Sn3S2Se in C2/m was studied in optB88-vdW, where its computed min. direct gap equals 0.238 eV.
TlAlF4 in P4/mmm (uniaxial strain ε = +1.5% along [001]) was studied in HSE06@PBE, where its computed min. direct gap equals 5.465 eV.
Within r2SCAN meta-GGA, SiO2 in I41/amd is found to have a computed min. direct gap of 7.983 eV. Experiment gives SiO2 (P42/mnm) an optical gap of 8.75 eV (single crystal, 290 K, optical absorption threshold).
Li6CdO4 in P42/nmc was studied in HSE06 hybrid DFT, where its computed min. direct gap equals 4.293 eV.
Within HSE06 hybrid DFT, SiBr4 in P21/c is found to have a computed min. direct gap of 5.392 eV.
Within HSE06@PBE, ZrSi2O6 in C222 is found to have a computed min. direct gap of 7.017 eV.
Hf3ZrO8 in P-4m2 (ε_biax = -2% in the (100) plane) was studied in HSE06@PBE, where its computed min. direct gap equals 6.332 eV.
Within HSE06@PBE, KBaPbNbO6 in F-43m is found to have a computed min. direct gap of 3.210 eV.
Bi2ScIn3N6 in C2 was studied in r2SCAN meta-GGA, where its computed min. direct gap equals 0.788 eV.
Within GW (G0W0@PBEsol), O3-NaScO2 (+3% (0001) biaxial strain, out-of-plane dimension fixed) is found to have a computed min. direct gap of 6.451 eV.
Within PBE0, anatase (TiO2) (applied [100]–[001] shear of +4.5%) is found to have a computed min. direct gap of 4.736 eV. In the lab, unstrained TiO2 (anatase, I41/amd) shows a smallest direct gap of 3.5 eV.
Cs3Na3O2Br2 in Fmmm was studied in HSE06@PBE, where its computed min. direct gap equals 2.387 eV.
BaSrOS in R3m was studied in HSE06@PBE, where its computed min. direct gap equals 3.661 eV.
Within HSE06@PBE, WO3 in P4/nmm (ε_biax = -3% in the (110) plane) is found to have a computed min. direct gap of 2.230 eV. In experiments on unstrained WO3 (P21/c), the smallest direct gap is 3.5 eV (direct optical gap, photoelectrochemical).
LuGa2AlS6 in R3 (ε_biax = +1.5% in the (0001) plane) was studied in HSE06@PBE, where its computed min. direct gap equals 2.045 eV.
Within GGA-PBE, Al2O3 in R3m (uniaxial strain ε = +1.6% along [0001]) is found to have a computed min. direct gap of 3.970 eV. Experiment gives unstrained Al2O3 (alpha (corundum), R-3c) an optical gap of 8.7 eV (optical absorption).
GaAl3P2As2 in Pm (+2.4% uniaxial strain along [001], other dimensions held) was studied in GLLB-SC, where its computed min. direct gap equals 2.041 eV.
Ga5P2As2Sb in I-4m2 was studied in HSE06+D3(BJ), where its computed min. direct gap equals 1.360 eV.
La2ScAlS6 in P4/mmm was studied in HSE06 hybrid DFT, where its computed min. direct gap equals 2.060 eV.
CdSn2MgO4 in Imm2 was studied in DFT-LDA, where its computed min. direct gap equals 1.350 eV.
Ga2AlBAs4 in Pm was studied in HSE06@PBE, where its computed min. direct gap equals 0.771 eV.
Within GGA-PBE, SnWO5 in Pmn21 is found to have a computed min. direct gap of 1.270 eV.
Within r²SCAN0, In2GaAlAs4 in Pmm2 (same cell size and shape as In2GaAlSb4) (remark: doubtful: the run may have ended in a false, metastable or unconverged electronic or spin state) is found to have a computed min. direct gap of 0.719 eV.
In6Ga6TeS2Se9 in P31m (ε_biax = +3.6% in the (0001) plane) was studied in HSE06@PBE (remark: doubtful: the gap is so narrow that the bands may be crossed or inverted), where its computed min. direct gap equals 0.172 eV.
Within GW (G0W0@PBE), SrMg2N2 in P4mm (uniaxial strain ε = -1.5% along [100]) is found to have a computed min. direct gap of 2.158 eV.
Within GW (G0W0@PBE), tausonite (SrTiO3) is found to have a computed min. direct gap of 3.673 eV. In experiments on SrTiO3 (Pm-3m), the smallest direct gap is 3.75 eV (cubic perovskite, Γ-Γ).
Within PBE0@PBE, GeSi2O6 in C222 is found to have a computed min. direct gap of 7.223 eV.
Within r²SCANh, ZnSnO3 in Pnma is found to have a computed min. direct gap of 2.556 eV. Experiment gives ZnSnO3 (R-3) a band gap of 3.7 eV (powder, optical absorption).
Within PBE0, GaAlN2 in P3m1 is found to have a computed min. direct gap of 4.718 eV.
A two-dimensional structure of HgCl2 was studied in r2SCAN meta-GGA, where its computed min. direct gap equals 2.964 eV.
Y3InN4 in R-3m was studied in r2SCAN meta-GGA, where its computed min. direct gap equals 1.857 eV.
Within HSE06@PBE, GaTaO4 in P1 is found to have a computed min. direct gap of 5.888 eV.